- In2GaAlN4 [I-4, No. 82]: PBE0@PBE calculated largest eigenvalue gap in the neighborhood of the Fermi level 2.669 eV, calculated energy gap between occupied and unoccupied states 2.669 eV
- HInO2 [Pmn21, No. 31]: PW91 calculated largest eigenvalue gap in the neighborhood of the Fermi level 1.750 eV, calculated energy gap between occupied and unoccupied states 1.750 eV; vs experiment: optical gap = 3.7 eV (at an unstated temperature, by diffuse reflectance, on a powder)
- Sc2AlN3 [Immm], Ca substituting for Sc, 1 in 10: DFT (PBEsol) calculated largest eigenvalue gap in the neighborhood of the Fermi level 0.608 eV, calculated energy gap between occupied and unoccupied states 0.000 eV
- HfZrS3Te, neutral zirconium vacancy (VZr) in a sheet, 36 atoms per supercell: hybrid DFT (HSE06) calculated largest eigenvalue gap in the neighborhood of the Fermi level 1.072 eV, calculated energy gap between occupied and unoccupied states 1.072 eV
- WMoO6 [P4mm], neutral O vacancy (next to 1 Mo), 32-atom cell: DFT (PBEsol) calculated largest eigenvalue gap in the neighborhood of the Fermi level 0.351 eV, calculated energy gap between occupied and unoccupied states 0.000 eV
- lanthanum tantalate [Cmc21, No. 36], ruthenium atom occupying a tantalum lattice site (RuTa), on 1 of 4 sublattice sites: HSE06@PBE (remark: doubtful) calculated largest eigenvalue gap in the neighborhood of the Fermi level 2.394 eV
- ordered SnS1.5Se0.5 [R-3m, No. 166]: PBE+D3 calculated largest eigenvalue gap in the neighborhood of the Fermi level 0.670 eV, calculated energy gap between occupied and unoccupied states 0.670 eV
- orthorhombic perovskite strontium hafnate [Pnma, No. 62], neutral hafnium vacancy (VHf), 40 atoms per supercell: hybrid DFT (HSE06) calculated largest eigenvalue gap in the neighborhood of the Fermi level 3.700 eV, calculated energy gap between occupied and unoccupied states 0.687 eV, total spin magnetic moment of the cell 4 μ_B, max. atomic spin moment ms 0.728 μ_B; vs experiment: SrHfO3 (Pnma): band gap = 6.1 eV (film, spectroscopic ellipsometry)
- sodium manganese dioxide [P-1, No. 2], neutral sodium vacancy (VNa), 32 atoms per supercell: DFT (PBEsol) calculated largest eigenvalue gap in the neighborhood of the Fermi level 0.888 eV, calculated energy gap between occupied and unoccupied states 0.000 eV
- yttrium orthovanadate [I41/amd, No. 141], neutral vanadium-on-yttrium antisite, 36 atoms per supercell: LAK (remark: doubtful) calculated largest eigenvalue gap in the neighborhood of the Fermi level 1.738 eV; vs experiment: YVO4 (I41/amd): optical gap = 3.78 eV (at an unstated temperature, by optical absorption, on a single crystal)
- cubic Li3Bi [Fm-3m], Sb substituting for Bi, 1 in 8: HSE06@PBE calculated largest eigenvalue gap in the neighborhood of the Fermi level 0.816 eV, calculated energy gap between occupied and unoccupied states 0.816 eV; vs experiment: undoped Li3Bi (Fm-3m): band gap = 0.7 eV (thermal gap)
- silicon carbide [Imm2, No. 44], (110) biaxial strain, ε∥ = +2.25%: hybrid DFT (HSE06) calculated largest eigenvalue gap in the neighborhood of the Fermi level 2.100 eV, calculated energy gap between occupied and unoccupied states 2.100 eV; vs experiment: unstrained SiC (α, P63mc): band gap = 3.0 eV (300 K, indirect)
- Cd4SSeTe2 [R3m, No. 160], aluminum atom occupying a cadmium lattice site (AlCd) (next to 3 Se and 1 Te), on 1 of 16 sublattice sites: DFT (r2SCAN) calculated largest eigenvalue gap in the neighborhood of the Fermi level 0.385 eV, calculated energy gap between occupied and unoccupied states 0.000 eV
- theta-aluminum oxide, cerium atom occupying an aluminum lattice site (CeAl) (4-fold site), on 1 of 12 sublattice sites: DFT (PBE) calculated largest eigenvalue gap in the neighborhood of the Fermi level 3.822 eV, calculated energy gap between occupied and unoccupied states 0.085 eV; vs experiment: undoped Al2O3 (θ, C2/m): band gap = 7.4 eV
- ordered KBr0.5Cl0.5 [P4/mmm, No. 123], neutral chlorine vacancy (VCl), 32 atoms per supercell: hybrid DFT (HSE06) calculated largest eigenvalue gap in the neighborhood of the Fermi level 4.603 eV, calculated energy gap between occupied and unoccupied states 0.536 eV, total spin magnetic moment of the cell 1 μ_B, max. atomic spin moment ms 0.008 μ_B
- ordered PbS0.75Se0.25 [R-3m, No. 166]: revPBE calculated largest eigenvalue gap in the neighborhood of the Fermi level 0.546 eV, calculated energy gap between occupied and unoccupied states 0.546 eV
- GeSnSi4N8 [P1]: TASK calculated largest eigenvalue gap in the neighborhood of the Fermi level 4.073 eV, calculated energy gap between occupied and unoccupied states 4.073 eV
- bismuth antimonate [Cmmm, No. 65], neutral oxygen vacancy (VO) (3-fold site), 24 atoms per supercell: hybrid DFT (HSE06) calculated largest eigenvalue gap in the neighborhood of the Fermi level 2.158 eV, calculated energy gap between occupied and unoccupied states 2.158 eV
- ordered Si0.5Ge0.5 [Pmma, No. 51]: PBE0 calculated largest eigenvalue gap in the neighborhood of the Fermi level 1.611 eV, calculated energy gap between occupied and unoccupied states 1.611 eV; vs experiment: Si0.5Ge0.5 (alloy, amorphous): optical gap = 1.45 eV (film, hydrogenated a-Si,Ge:H, about 50 at.% Ge, glow discharge, Tauc plot)
- ordered Mg0.5Zn0.5O [C2/m, No. 12], neutral oxygen vacancy (VO) (next to 4 Mg and 2 Zn), 24 atoms per supercell: HSE06@PBE calculated largest eigenvalue gap in the neighborhood of the Fermi level 2.289 eV, calculated energy gap between occupied and unoccupied states 2.289 eV; vs experiment: Mg0.5Zn0.5O (alloy): band gap = 4.5 eV (film, metastable solid solution)
- ordered Si0.5Ge2.5N4 [Pm, No. 6]: HSE06@PBE calculated largest eigenvalue gap in the neighborhood of the Fermi level 3.703 eV, calculated energy gap between occupied and unoccupied states 3.703 eV
- carbon, arsenic on a lattice site (AsC) in a sheet, on 1 of 32 sublattice sites: hybrid DFT (HSE06) (remark: doubtful) calculated largest eigenvalue gap in the neighborhood of the Fermi level 0.940 eV
- CuPt-ordered Ga0.5Al0.5As, silicon atom occupying a gallium lattice site (SiGa), on 1 of 7 sublattice sites: DFT (PBEsol) calculated largest eigenvalue gap in the neighborhood of the Fermi level 0.717 eV, calculated energy gap between occupied and unoccupied states 0.000 eV
- SnTiS4 [P-3m1, No. 164], indium atom occupying a titanium lattice site (InTi), on 1 of 4 sublattice sites: HSEsol (remark: doubtful) calculated largest eigenvalue gap in the neighborhood of the Fermi level 0.920 eV, total spin magnetic moment of the cell 0.500 μ_B, max. atomic spin moment ms 0.066 μ_B
- hafnium diselenide [P-3m1, No. 164], nitrogen atom occupying a selenium lattice site (NSe), -1.5% biaxial strain in the (0001) plane, 1/18 doping: revTPSS calculated largest eigenvalue gap in the neighborhood of the Fermi level 0.441 eV, calculated energy gap between occupied and unoccupied states 0.000 eV; vs experiment: undoped HfSe2 (P-3m1): band gap = 1.13 eV
- MgNiO2 [R-3m, No. 166], neutral oxygen vacancy (VO), 28 atoms per supercell: PBE+U calculated largest eigenvalue gap in the neighborhood of the Fermi level 0.630 eV, calculated energy gap between occupied and unoccupied states 0.499 eV
- CdInAlO4 [R3m, No. 160]: rSCAN calculated largest eigenvalue gap in the neighborhood of the Fermi level 1.520 eV, calculated energy gap between occupied and unoccupied states 1.520 eV
- Hf2TiVO8 [Pm, No. 6], fluorine atom occupying an oxygen lattice site (F(O)) (site 3 of 8), on 1 of 16 sublattice sites: hybrid DFT (HSE06) (remark: doubtful) calculated largest eigenvalue gap in the neighborhood of the Fermi level 1.550 eV
- Ga4AlP4As [Cm, No. 8]: PBE0@PBE calculated largest eigenvalue gap in the neighborhood of the Fermi level 2.798 eV, calculated energy gap between occupied and unoccupied states 2.798 eV
- PbHgS2 [R3m], Cu substituting for Hg, 1 in 7: rev-vdW-DF2 calculated largest eigenvalue gap in the neighborhood of the Fermi level 0.583 eV, calculated energy gap between occupied and unoccupied states 0.000 eV
- Li2BaMgAsPO8 [P3, No. 143]: DFT (PBEsol) calculated largest eigenvalue gap in the neighborhood of the Fermi level 4.303 eV, calculated energy gap between occupied and unoccupied states 4.303 eV
- BiSbSeTe2 [P1, No. 1]: HSE06@PBE calculated largest eigenvalue gap in the neighborhood of the Fermi level 0.308 eV, calculated energy gap between occupied and unoccupied states 0.308 eV